Computed values

r2SCANh predicts that Na3Bi2(BO3)3 (P21/c) (remark: without LO-TO splitting) has a highest phonon wavenumber at q = 0 (without LO–TO splitting) of 1389 cm^-1.
r2SCAN gives Mg3MnS4 (P-43m) (remark: without LO-TO splitting) a highest phonon wavenumber at q = 0 (without LO–TO splitting) of 337 cm^-1.
As measured, CaCO3 (calcite, R-3c) has a highest zone-centre phonon of 1440 cm⁻¹ (powder, film, micro-Raman). r2SCAN gives calcite CaCO3 (R-3c) (remark: without LO-TO splitting) a highest phonon wavenumber at q = 0 (without LO–TO splitting) of 1443 cm^-1.
r2SCAN gives Gd6WO12 (R-3) (remark: without LO-TO splitting) a highest phonon wavenumber at q = 0 (without LO–TO splitting) of 784 cm^-1.
r2SCANh gives Rb2W2O7 (P21/c) (remark: without LO-TO splitting) a highest phonon wavenumber at q = 0 (without LO–TO splitting) of 932 cm^-1.
r2SCANh gives TaSbO4 (Pnna) (remark: without LO-TO splitting) a highest phonon wavenumber at q = 0 (without LO–TO splitting) of 956 cm^-1.
In the lab, MgO (Fm-3m) shows a highest zone-centre phonon of 396.5 cm⁻¹ (rocksalt, single crystal, 295 K, infrared reflectance). r2SCAN gives MgO (remark: without LO-TO splitting) a highest phonon wavenumber at q = 0 (without LO–TO splitting) of 399 cm^-1.
In experiments on HfO2 (monoclinic, P21/c), the highest zone-centre phonon is 774 cm⁻¹ (highest Raman-active mode, Raman spectroscopy). r2SCAN gives cubic HfO2 (Fm-3m) (remark: without LO-TO splitting) a highest phonon wavenumber at q = 0 (without LO–TO splitting) of 593 cm^-1.
r2SCAN gives SrSnGeO5 (C2/c) (remark: without LO-TO splitting) a highest phonon wavenumber at q = 0 (without LO–TO splitting) of 829 cm^-1.
r2SCANh predicts that wurtzstannite Cu2ZnSiSe4 (remark: without LO-TO splitting) has a highest phonon wavenumber at q = 0 (without LO–TO splitting) of 426 cm^-1.
r2SCAN predicts that Gd2W3O12 (Pbcn) (remark: without LO-TO splitting) has a highest phonon wavenumber at q = 0 (without LO–TO splitting) of 1013 cm^-1.
r2SCAN gives BaCrF5 (P212121) (remark: without LO-TO splitting) a highest phonon wavenumber at q = 0 (without LO–TO splitting) of 631 cm^-1.